At the DFT (PBEsol) level, tetragonal AlIn3Se4 (I-42m, #121) shows a mean atomic volume of 26 Å³/atom.
According to DFT-LDA, monoclinic Ni3Fe3Se8 (C2/m, #12) (-1.5% biaxial strain in the (001) plane) has a mean atomic volume of 15 Å³/atom.
At the DFT (PBE) level, In3GaAs2Sb2 (P-4m2) (-0.75% biaxial strain in the (001) plane) shows a mean atomic volume of 31 Å³/atom.
At the DFT (PBEsol) level, monoclinic HfSi3C2Ge2 (Cm, #8) shows a mean atomic volume of 15 Å³/atom.
At the rSCAN level, cubic SrTiO3 (Pm-3m) shows a mean atomic volume of 12 Å³/atom. As measured, SrTiO3 (Pm-3m) has a volume of 11.91 Å³/atom (diffraction).
According to DFT (PBE), cubic ZrBaO3 (+3% biaxial strain in the (001) plane) has a mean atomic volume of 16 Å³/atom. In experiments on unstrained ZrBaO3 (Pm-3m), the volume is 14.73 Å³/atom (diffraction).
According to r2SCAN meta-GGA, Hf2Ti3C5 (R-3m) has a mean atomic volume of 11 Å³/atom.
At the DFT (PBE) level, orthorhombic Nb5ZrN6 (Cmmm, #65) (at 3 GPa) shows a mean atomic volume of 11 Å³/atom.
At the DFT (PBEsol) level, rock-salt HfC (Fm-3m) shows a mean atomic volume of 12 Å³/atom.
According to r2SCAN meta-GGA, Cs3RbLi2In2I12 (R3m) has a mean atomic volume of 42 Å³/atom.
According to PET-MAD-S 1.6 (machine-learned potential), Fe2S3 (R-3c) (+1.5% uniaxial strain along [0001]) has a mean atomic volume of 14 Å³/atom.
According to DFT (PBEsol), BeTeO4 (I-4) has a mean atomic volume of 15 Å³/atom.
According to PET-MAD-S 1.6 (machine-learned potential), delta′-NbN (P6_3/mmc, #194) (+0.8% biaxial strain in the (0001) plane) has a mean atomic volume of 11 Å³/atom. In the lab, unstrained NbN (P63/mmc) shows a volume of 10.55 Å³/atom (diffraction).
At the DFT (PBE) level, orthorhombic SnGeSi6 (Amm2, #38) (-0.8% uniaxial strain along [010]) shows a mean atomic volume of 22 Å³/atom.
At the optB88-vdW level, orthorhombic GeSiO4 (Cmmm, #65) (+2% uniaxial strain along [010]) shows a mean atomic volume of 9 Å³/atom.
At the PET-OMat-S (machine-learned potential) level, LaPt3B (P6/mmm) shows a mean atomic volume of 18 Å³/atom.
At the PET-OMat-S (machine-learned potential) level, trigonal Zn2SSe (P3m1, #156) shows a mean atomic volume of 22 Å³/atom.
At the DFT (PBE) level, rhombohedral NaHF2 (R-3m, #166) shows a mean atomic volume of 13 Å³/atom. Experimentally, it has a volume of 11.98 Å³/atom (diffraction).
According to r²SCAN+D3(BJ), hexagonal GaInSe2 (P-6m2, #187) has a mean atomic volume of 27 Å³/atom.
According to PET-OMat-S+D3(BJ) (machine-learned potential), orthorhombic W2Se3Te (Pmm2, #25) has a mean atomic volume of 21 Å³/atom.
According to PET-OMat-S (machine-learned potential), monoclinic NbTaC (Pm, #6) has a mean atomic volume of 14 Å³/atom.
According to PET-OMat-S (machine-learned potential), tetragonal MnTiPb2O6 (P4/mmm, #123) has a mean atomic volume of 12 Å³/atom.
At the DFT (PBEsol) level, Mg5Zn2S7 (Immm) shows a mean atomic volume of 17 Å³/atom.
At the PBE+U level, monoclinic CoCdK2F6 (C2, #5) shows a mean atomic volume of 16 Å³/atom.